{"formula": "beta-Co(111) surface", "case": "8.0 Å thin film", "xc": "DFT-PBEsol", "magnetic moment [μB/atom]": 1.64}
{"formula": "keatite (SiO2)", "sg": "P43212", "case": "(001) surface, 9.1 Å film", "xc": "DFT-PBEsol", "average nearest-neighbor distance [Å]": 1.599, "extent of the slab's atomic coordinates along the surface normal [Å]": 9.297, "minimum interatomic distance [Å]": 1.513}
{"formula": "Pt₂Sn₂S₂SbSe₅", "sg": "P3m1", "case": "pair in the middle configuration", "xc": "DFT (LDA)", "remark": "doubtful: it includes the strain energy of another functional's geometry", "pair interaction energy (negative = attractive) [eV]": 0.975}
{"formula": "CeRhAs", "sg": "Pnma", "case": "(010) surface, 8.6 Å film", "xc": "DFT (LDA)", "surface formation energy [J m-2]": 1.54}
{"formula": "ordered AlAs₀.₅Sb₀.₅(112̄0) surface", "sg": "P3m1", "case": "8.4 Å thin film", "xc": "PBE+D3", "computed lowest direct bandgap [eV]": 1.359}
{"formula": "beta-NaS", "xc": "DFT-HSE06", "computed lowest direct bandgap [eV]": 2.433}
{"formula": "intermetallic Ag₂CuAl₂(001) surface", "sg": "Immm", "case": "6.8 Å thin film", "xc": "PW91", "remark": "doubtful", "electronic density of states near the Fermi level (within about 0.2 eV) [states/eV per atom]": 0.558}
{"formula": "WMoGe2Si2", "sg": "C2/m", "case": "(100) surface, 12.0 Å film", "xc": "optB86b-vdW", "electronic density of states near the Fermi level (within about 0.2 eV) [states/eV per atom]": 0.543}
{"formula": "In₆Se₅S", "case": "atomically thin sheet", "xc": "DFT-PBEsol", "remark": "doubtful", "conduction band minimum below the vacuum level [eV]": 4.37}
{"formula": "Sb₂Se₃", "sg": "Pnma", "case": "atomically thin sheet, 2 monolayers", "xc": "DFT (LDA)", "hole conductivity effective mass (directional harmonic mean) [m_0]": 0.685}
{"formula": "strontium zirconium oxide SrZrO₃", "sg": "Imma", "xc": "DFT-PBEsol", "average volume per atom [Å³/atom]": 13.7, "measured": "SrZrO3 (Pnma): volume 13.79 Å³/atom (diffraction)"}
{"formula": "intermetallic RhCo(101̄0) surface", "sg": "P6₃/mmc", "case": "6.8 Å thin film", "xc": "vdW-DF2", "electronic density of states near the Fermi level (within about 0.2 eV) [states/eV per atom]": 1.538, "spin polarization around the Fermi energy [%]": -32.70, "largest single-site spin moment (m_max) [μ_B]": 1.897}